Simulation summary

- LuYAl2O6 (P4/mmm, #123), external pressure of 1.5 GPa: HSE06@PBE calculated band gap 4.79 eV
- Hf2Ta3C5 (R-3m, #166), -0.5% strain applied along the [1-100] axis: PET-OMat-S (machine-learned potential) energy relative to the unstrained cell 0.394 meV/atom, uniaxial stress, positive in tension -2.156 GPa
- Fe2Co2PtNi3 (P4mm, #99), -2% strain applied along the [001] axis: EAM (force field) volume 11.4 Å³/atom
- Se (P3121): PBE+D3(BJ) lattice constant a 4.061 Å, lattice constant c 5.134 Å, density 5.365 g/cm³, mean distance to the nearest neighbour 2.444 Å, shortest distance from Se to its first shell of neighbours 2.444 Å, longest distance from Se to its first shell of neighbours 2.444 Å; vs lab value: a = 4.366, c = 4.954 Å (powder, X-ray diffraction reference card), density = 4.79 g/cm³ (α, blue, hexagonal, 293 K)
- iron (I4/mmm, #139), (100)-plane biaxial strain: -1%: PBE net moment 0.00 μB/atom; vs lab value: Fe (bct, I4/mmm): saturation moment per atom = 2.2 μB (40 K, 0.8 nm film on MgO(001), Au capped, polarised neutron reflection)
- CdPb5S6 (Cmm2): vdW-DF-cx (remark: doubtful: it includes the strain energy of another functional's geometry) energy of formation -0.52 eV/atom
- cubic SrTiO3 (Pm-3m), -0.5% uniaxial strain along [001]: B3LYP calculated smallest direct gap 3.913 eV; vs lab value: unstrained SrTiO3 (cubic perovskite, Pm-3m): smallest direct gap = 3.75 eV
- Ge3Si5 (Pmm2, #25), (001)-plane biaxial strain: +1.5%: SevenNet-0 (machine-learned potential) volume 21.9 Å³/atom